Computed values

sphalerite-type cadmium selenide by DFT (PBEsol) => electron effective mass 0.05 m_e [measured: CdSe (F-43m): electron mass 0.119 m_e (film, doped, 10.5 nm, 4.2 K, cyclotron resonance)]
In1 Ni2 Sb1 [#4] by DFT-LDA => volume 15.6 Å³/atom
ordered In2.5Ga0.5AlN3Sb [#6] by r2SCAN meta-GGA => density of states within about 0.4 eV of the Fermi level 0.133 states/eV per atom
ordered Al3Si0.5Ge0.5 [#187] by PBE+D3(BJ) (remark: doubtful: the k-mesh, or the interpolation on it, may be too coarse) => density of states within about 0.2 eV of the Fermi level 0.459 states/eV per atom
Re1 Se4 W1 [#187] by optB88-vdW => elastic constant C33 49.08 GPa, elastic constant C44 13.94 GPa, Poisson's ratio (Hill average) 0.268
ordered Ge1.5Si1.5N4 [#5], +1.5% shear strain between [010] and [001] by DFT-LDA => calculated band gap 3.13 eV
wurtzite copper(I) hydride by GW (G0W0@PBE) => calculated band gap 0.86 eV
Al2 La1 O6 Y1 [#121], +0.5% uniaxial strain along [001] by DFT (PBEsol) => calculated smallest direct gap 3.564 eV
Al1 As1 In2 P2 [#156] by PBE+D4 => electron effective mass 0.07 m_e
Mg1 O2 Sn1 [#11], +1% uniaxial strain along [010], other dimensions held by LAK => hole mass (harmonic mean over directions) 1.495 m_e
ordered Ba0.5Sr0.5HfO3 [#38], +1% biaxial strain in the (001) plane by DFT-LDA => lattice constant a 8.261 Å, lattice constant b 5.842 Å, lattice constant c 5.744 Å, density 8.122 g/cm³, mean distance to the nearest neighbour 2.214 Å, shortest distance from Sr to its first shell of neighbours 2.865 Å
PbHgSTe [Pmm2] by DFT-LDA => volume 27.7 Å³/atom
Ga1 O3 Sc1 [#12] by SevenNet-0+D3(BJ) (machine-learned potential) => formation energy -2.81 eV/atom
Se1 Sn3 Te2 [#164] by DFT-LDA => elastic constant C44 54.17 GPa, Poisson's ratio (Hill average) 0.244, longitudinal speed of sound in a polycrystal 3.878 km/s, transverse speed of sound in a polycrystal 2.256 km/s, elastic Debye temperature 241.8 K
Al2 Ga1 N3 [#8] by MACE-MPA-0 (machine-learned potential) => volume 11.0 Å³/atom
Ni1 Pd1 Sn2 [#31] by DFT-LDA => density of states at the Fermi level 0.260 states/eV per atom